{"compound": "tetragonal lanthanum copper oxyselenide (LaCuOSe)", "space_group": "P4/nmm", "system": "at the lattice parameters of LaCuOTe", "method": "hybrid DFT (HSE06)", "computed smallest direct gap [eV]": 2.111, "experiment": "unstrained LaCuOSe (P4/nmm): band gap 2.8 eV (powder, diffuse reflectance absorption edge)"}
{"compound": "CsH2PO4", "space_group": "P21/m", "system": "+1.5% biaxial strain in the (001) plane", "method": "DFT-PBE", "computed smallest direct gap [eV]": 5.128}
{"compound": "tetragonal yttrium orthotantalate (YTaO4)", "space_group": "P-4m2", "method": "DFT (r2SCAN)", "computed smallest direct gap [eV]": 3.208, "experiment": "YTaO4 (C2/c): optical gap 5.0 eV (single crystal, absorption edge from Tauc plots of polarized transmittance)"}
{"compound": "SnO", "space_group": "Pmn21", "method": "SCAN", "computed smallest direct gap [eV]": 2.360, "experiment": "SnO (P4/nmm): smallest direct gap 2.27 eV"}
{"compound": "8H-carborundum", "system": "+1.6% uniaxial deformation along [1-100], cell otherwise fixed", "method": "GFN1-xTB (tight binding)", "computed smallest direct gap [eV]": 2.830, "experiment": "unstrained SiC (3C, F-43m): smallest direct gap 6.0 eV (298 K)"}
{"compound": "trigonal ordered MoSe1.5Te0.5", "space_group": "P3m1", "system": "+0.8% (0001) biaxial strain", "method": "HSE06@PBE", "computed smallest direct gap [eV]": 1.525, "experiment": "MoSe1.5Te0.5 (alloy, P63/mmc): optical gap 1.42 eV (1 layer, photoluminescence peak)"}
{"compound": "Ti4CoIr3Sb4", "space_group": "P-43m", "method": "LAK", "computed smallest direct gap [eV]": 1.209}
{"compound": "tetragonal Sr2HfZrO6", "space_group": "I4/m", "method": "HSE06@PBE", "computed smallest direct gap [eV]": 5.832}
{"compound": "anatase-type zirconium(IV) oxide", "method": "PBE0", "computed smallest direct gap [eV]": 6.637, "experiment": "ZrO2 (monoclinic, P21/c): smallest direct gap 5.3 eV (electron energy loss spectroscopy)"}
{"compound": "tetragonal SnMgO2", "space_group": "P4mm", "system": "under 2 GPa", "method": "DFT (r2SCAN)", "computed smallest direct gap [eV]": 2.407}
{"compound": "alpha-trisilicon tetranitride", "system": "+3% (11-20) biaxial strain", "method": "DFT-PBE", "computed smallest direct gap [eV]": 4.598, "experiment": "unstrained Si3N4 (P31c): optical gap 5.6 eV (powder, diffuse reflectance edge)"}
{"compound": "Tl2TeCl6", "space_group": "Fm-3m", "system": "-2% uniaxial strain along [001]", "method": "GW (G0W0 from PBE)", "computed smallest direct gap [eV]": 3.627}
{"compound": "orthorhombic BST 50/50 (BaSrTi2O6)", "space_group": "Amm2", "method": "DFT-PBE", "computed smallest direct gap [eV]": 2.283, "experiment": "BaSrTi2O6 (alloy, Pm-3m): smallest direct gap 3.96 eV (film, optical transmittance)"}
{"compound": "rhombohedral Li16Nb2N8O", "space_group": "R-3", "system": "-1.6% (0001) biaxial strain", "method": "AM05", "computed smallest direct gap [eV]": 3.540}
{"compound": "calcite-type strontium carbonate", "space_group": "R-3c", "system": "under uniaxial strain of +3% in the [1-100] direction", "method": "DFT (r2SCAN)", "computed smallest direct gap [eV]": 5.447}
{"compound": "Hg2Zn2S3Se", "space_group": "P3m1", "method": "HSE06@PBE", "computed smallest direct gap [eV]": 1.166}
{"compound": "monoclinic GeSn2N4", "space_group": "P21/m", "system": "+2% uniaxial deformation along [001], cell otherwise fixed", "method": "HSE06@PBE", "computed smallest direct gap [eV]": 1.631}
{"compound": "Mg2PBr", "space_group": "R3m", "system": "-3% biaxial strain in the (11-20) plane", "method": "DFT-PBE", "computed smallest direct gap [eV]": 0.298}
{"compound": "rhombohedral Cd2SnSiO6", "space_group": "R3", "system": "-2.4% (10-10) biaxial strain", "method": "DFT-PBEsol", "computed smallest direct gap [eV]": 1.782}
{"compound": "rhombohedral InAl2GaO6", "space_group": "R3", "method": "hybrid DFT (HSE06)", "computed smallest direct gap [eV]": 4.560}
{"compound": "zinc-blende ZnO", "system": "+3% uniaxial deformation along [111], cell otherwise fixed", "method": "GW (G0W0 from LDA)", "computed smallest direct gap [eV]": 2.017, "experiment": "unstrained ZnO (zinc blende, F-43m): band gap 3.27 eV"}
{"compound": "zinc-blende ZnTe", "method": "hybrid DFT (HSE06)", "computed smallest direct gap [eV]": 2.252, "experiment": "band gap 2.26 eV (bulk)"}
{"compound": "hexagonal ordered W0.25Mo0.75S2", "space_group": "P-6m2", "system": "+2% (0001) biaxial strain, out-of-plane dimension fixed", "method": "HSE06@PBE", "computed smallest direct gap [eV]": 1.887}
{"compound": "cubic CsPbCl3", "space_group": "Pm-3m", "system": "-0.8% biaxial strain in the (111) plane", "method": "DFT-PBE", "computed smallest direct gap [eV]": 1.910}
{"compound": "rock-salt sodium fluoride", "space_group": "Fm-3m", "method": "GW (G0W0 from PBE)", "computed smallest direct gap [eV]": 10.57, "experiment": "band gap 11.6 eV (NaCl structure)"}
{"compound": "tetragonal ordered Mg0.5Zn0.5O", "space_group": "I-42d", "method": "GW (G0W0 from PBE)", "computed smallest direct gap [eV]": 3.833, "experiment": "Mg0.5Zn0.5O (alloy, P63mc): band gap 4.5 eV (film)"}
{"compound": "wurtzite InP", "space_group": "P63mc", "system": "-0.8% uniaxial strain along [1-100]", "method": "HSE06@PBE", "computed smallest direct gap [eV]": 1.399, "experiment": "InP (P63mc): band gap 1.42 eV (nanostructure, 300 K, photoluminescence)"}
{"compound": "monoclinic ordered Hf0.75Zr0.25S2", "space_group": "C2/m", "system": "under uniaxial strain of +1% in the [001] direction", "method": "rev-vdW-DF2", "computed smallest direct gap [eV]": 0.875}
{"compound": "CaAl2HfO6", "space_group": "Imm2", "system": "at 12 GPa", "method": "HSE06@PBE", "computed smallest direct gap [eV]": 6.076}
{"compound": "cubic cadmium monoxide (CdO)", "space_group": "Fm-3m", "method": "HSEsol", "computed smallest direct gap [eV]": 1.919, "experiment": "smallest direct gap 2.28 eV"}
{"compound": "1T-stannic sulfide", "system": "+1.6% (0001) biaxial strain, out-of-plane dimension fixed", "method": "GW (G0W0 from LDA)", "computed smallest direct gap [eV]": 2.235, "experiment": "unstrained SnS2 (CdI2 type (C6), P-3m1): smallest direct gap 2.88 eV (direct transition, optical absorption)"}
{"compound": "caesium silver indium chloride double perovskite", "system": "+3% (001) biaxial strain", "method": "PW91", "computed smallest direct gap [eV]": 0.917}